niobium chromium boride (Nb4CrB6) (Cmmm, orthorhombic) by PET-OMat-S (machine-learned potential) -> volume 10.5 Å³/atom
MnCo2Ge (Fm-3m), -1.5% biaxial strain in the (001) plane by PBEsol+SOC -> magnetic moment 1.25 μB/atom [lab value: unstrained MnCo2Ge (L21, Fm-3m): saturation moment per atom = 1.28 μB (spontaneous magnetisation at 4.2 or 5 K)]
Mn3C4 (Immm) by r2SCAN meta-GGA (remark: doubtful: it includes the strain energy of another functional's geometry) -> formation energy 0.69 eV/atom
Zr3SiAs (Cmcm) by GGA-PBEsol -> formation energy -0.82 eV/atom
C8H18N2O4 (C2/m) by optB86b-vdW (remark: doubtful) -> hole mass (harmonic mean over directions) 3.985 m_e
anti-CdI2-type Ta2C, [1-100]–[0001] shear strain: +2.25% by r2SCAN meta-GGA -> mean distance to the nearest neighbour 2.187 Å, shortest distance from Ta to its first shell of neighbours 2.187 Å, longest distance from Ta to its first shell of neighbours 2.200 Å
ordered Hf0.5Zr0.5Mo2O8 (C2, monoclinic) by GGA-PBEsol (remark: doubtful: two programs disagree under PBEsol) -> reflectance at 589 nm 19.75 %, extinction coefficient at 193 nm 1.236
CaBaAsH (P63mc, hexagonal) by LAK -> volume 29.3 Å³/atom
magnesium vanadium iodide (MgVI4) (P2/m, monoclinic) by BEEF-vdW -> bulk modulus 14 GPa
TeO3 (R-3c), +6.75% shear strain between [1-100] and [11-20] by r2SCAN meta-GGA -> computed smallest direct gap 1.918 eV
SbNS2Cl6 (Immm, orthorhombic) by HSE06+D3 -> lattice constant a 7.167 Å, lattice constant b 8.039 Å, lattice constant c 9.499 Å, density 2.504 g/cm³, mean distance to the nearest neighbour 2.106 Å, shortest distance from Sb to its first shell of neighbours 2.368 Å [lab value: a = 7.07, b = 7.976, c = 9.299 Å (diffraction, on the paper's own axes)]
Mg3LaY2Ag3 (Amm2) by HSE06 hybrid DFT -> density of states within about 0.2 eV of the Fermi level 0.602 states/eV per atom
Ni6Cu5Al (Immm) by PET-OMat-S (machine-learned potential) -> formation energy -0.10 eV/atom
scandium chromium germanide (ScCr2Ge2) (I4/mmm, tetragonal), -1.5% biaxial strain parallel to (001) by HSE06 hybrid DFT -> magnetic moment 0.00 μB/atom
calcium vanadium oxide (Ca3V2O8) (C2/m, monoclinic), uniaxial strain ε = -0.75% along [010] by HLE16 (remark: doubtful) -> hole mass (harmonic mean over directions) 3.339 m_e
ordered Si2.5Ge1.5C (Cm, monoclinic) by GFN1-xTB (tight binding) -> density of states within about 0.2 eV of the Fermi level 0.064 states/eV per atom
ordered Ba0.5Sr0.5SnF6 (R-3m, rhombohedral) by HSE06 hybrid DFT -> computed band gap 7.35 eV
silver cadmium indium selenide (AgCd2InSe4) (Cm, monoclinic) by PET-OMat-S (machine-learned potential) -> volume 29.5 Å³/atom
SnMgP2O8 (C2/m, monoclinic) by HSE06 hybrid DFT -> lattice constant a 7.947 Å, lattice constant b 5.251 Å, lattice constant c 6.606 Å, density 4.013 g/cm³, mean distance to the nearest neighbour 1.599 Å, β of the conventional cell 91.66 °
intermetallic TaMoCo5Pt (P4/mmm, tetragonal) by r²SCAN+rVV10 -> formation energy -0.06 eV/atom
beryllium zinc tin arsenide (BeZnSn2As4) (I-4, tetragonal) by HSE06 hybrid DFT -> computed smallest direct gap 1.151 eV
tantalum phosphide (TaP2) (P6/mmm, hexagonal) by PET-MAD-S 1.6 (machine-learned potential) (remark: doubtful: it relaxed to a cell whose proportions differ from the given one's by over 8%) -> formation energy 0.38 eV/atom
cadmium tin telluride (CdSn4Te5) (I4/mmm, tetragonal) by PET-MAD-S 1.6 (machine-learned potential) -> formation energy -0.31 eV/atom
La5Ga4 (C2/m) by GGA-PBEsol -> density of states within about 0.2 eV of the Fermi level 0.872 states/eV per atom
intermetallic Pt3Pd7 (Amm2, orthorhombic) by MN15-L -> density of states within about 0.2 eV of the Fermi level 1.762 states/eV per atom
yttrium iridium germanide (Y4Ir7Ge6) (Im-3m, cubic) by r2SCAN meta-GGA -> formation energy -0.95 eV/atom
magnesium vanadium oxide (Mg2V2O7) (P-1, triclinic), -3% biaxial strain parallel to (001) by GGA-PBEsol -> energy relative to the unstrained cell 12.13 meV/atom, mean in-plane stress, positive in tension -5.420 GPa
intermetallic Mo6Ru7 (R-3m, rhombohedral) by HSE06 hybrid DFT -> computed band gap 0.00 eV
c-HfO2 by HSEsol -> computed smallest direct gap 5.348 eV [lab value: HfO2 (monoclinic, P21/c): smallest direct gap = 5.61 eV (powder, 300 K, diffuse reflectance)]
sodium aluminum sulfide (NaAlS2) (I-42d, tetragonal) by GGA-PBEsol -> formation energy -1.22 eV/atom
strontium bromide (SrBr2) (R-3m, rhombohedral) by r²SCAN+rVV10 -> electron effective mass 0.35 m_e
AlTi4C2N3 (R3m, rhombohedral) by GFN1-xTB (tight binding) -> volume 8.9 Å³/atom